First-principles data

formula & space group & case & method & computed lowest direct band-gap energy E$_{dir}$ [eV] & lab value \\
\hline
Ag$_2$CaCl$_6$Sn & R3 & in the unit cell of Ag$_2$PbSnCl$_6$ & HSE06 & 4.530 & - \\
pyrochlore scandium disilicate & Fd$\bar{3}$m & at a pressure of 4 GPa & PBEsol & 3.947 & - \\
Cu2In4SbPSe4 & C222 & - & N12-SX & 0.444 & - \\
HgPbS2 & P-4m2 & at 1 GPa & PBE0+SOC & 2.186 & - \\
Al$_3$In$_2$N$_7$Sc$_2$ & R3m & - & LDA & 1.463 & - \\
AsCa$_2$Li$_2$P & P$\bar{6}$m2 & - & LDA & 1.266 & - \\
GeK$_3$Se$_3$ & C2/m & -3.6% biaxial strain parallel to (010) & PBEsol & 1.990 & - \\
CaHfSe$_3$ & P$\bar{1}$ & - & HSE06 & 1.100 & - \\
Cd$_2$HgS$_2$Te & Imm2 & +3% biaxial strain parallel to (010) & B1WC & 0.890 & - \\
Br$_2$Cl$_4$Rb$_2$Zr & I4/m & - & r2SCAN & 3.648 & Br2Cl4Rb2Zr (alloy, Fm-3m): optical gap = 3.78 eV (optical band gap) \\
S$_5$SeSn$_2$Zr & P3m1 & +0.8% biaxial strain parallel to (0001) & GLLB-SC & 2.178 & - \\
AgF$_5$KORbTi & Imm2 & - & r2SCAN & 2.734 & - \\
I$_6$In$_2$LaNa & R3 & - & GW (G0W0@r²SCAN) & 4.459 & - \\
Mg4SSe3 & Pm-3m & +0.8% uniaxial strain along [110] & PBEsol & 1.824 & - \\
GaHKP & P3m1 & - & PBEsol & 1.849 & - \\
AgLiBeGeS4 & I-4, tetragonal & - & HSE06 & 2.435 & - \\